PBEsol+D3(BJ) predicts that the cesium thallium selenide CsTlSe (space group No. 129) has a calculated smallest direct gap of 1.020 eV. MACE-MPA-0 (machine-learned potential) predicts that Li<sub>2</sub>Nb<sub>2</sub>OSe<sub>3</sub> (space group No. 156) has a formation energy of -1.18 eV per atom. As measured, InOF (Fddd) has a volume of 12.48 Å³/atom (diffraction). r2SCAN predicts that InOF (space group P21/c) has a volume of 12.6 Å³ per atom. r2SCAN gives CoRh<sub>3</sub>Fe<sub>2</sub>Ga<sub>2</sub> intermetallic (space group No. 69) a mean distance from Rh to its 8 nearest neighbours of 2.571 Å. PBEsol predicts that CuSSe<sub>2</sub>SnY (space group No. 9) (+2.4% biaxial strain in the (100) plane) (remark: without LO-TO splitting) has a highest zone-center phonon of 260 cm⁻¹. AM05 gives the cesium lithium antimonide CsLi<sub>2</sub>Sb (space group No. 166) a volume of 32.3 Å³ per atom. PBEsol predicts that CN<sub>2</sub>Ni (space group No. 187) (at 8 GPa) has a highest zone-centre vibration of the computed cell of 1977 cm⁻¹ and a largest spin moment on one atom of 0.000 μB. M06-SX predicts that Mg5ZnO6 (space group R32) has a calculated smallest direct gap of 4.834 eV. r²SCAN-L predicts that the rubidium cadmium phosphide Rb<sub>4</sub>CdP<sub>2</sub> (space group No. 166) has a formation energy of -0.42 eV per atom. PBEsol gives TaRu<sub>3</sub>Co<sub>2</sub> intermetallic (space group No. 187) a transverse speed of sound in a polycrystal of 2.669 km/s and an elastic Debye temperature of 378.7 K. LDA predicts that MoRu intermetallic (space group No. 51) (on the lattice of MoPt) has a density of states within about 0.2 eV of the Fermi level of 1.309 states/eV per atom. OFR2 gives the lithium copper hafnium bromide LiCuHfBr<sub>6</sub> (space group No. 146) (remark: doubtful: the cell isn't fully relaxed) an electron effective mass of 1.56 electron masses. HSE06+D3(BJ) predicts that Ga<sub>2</sub>SSe<sub>2</sub> (space group No. 8) (-1.5% biaxial strain in the (100) plane) has a calculated band gap of 1.95 eV. PBEsol gives the strontium sulfide SrS (space group No. 160) (remark: without LO-TO splitting) a highest zone-center phonon of 259 cm⁻¹. PBEsol+SOC gives RhNi2Ag3 (space group P4/mmm) a density of states within about 0.2 eV of the Fermi level of 1.405 states/eV per atom, a largest spin moment on one atom of 0.546 μB and a largest orbital moment on one atom, in size of 0.056 μB. PBEsol gives CuAuSn intermetallic (space group No. 139) (+1.5% biaxial strain in the (001) plane) (remark: without LO-TO splitting) a highest zone-center phonon of 183 cm⁻¹.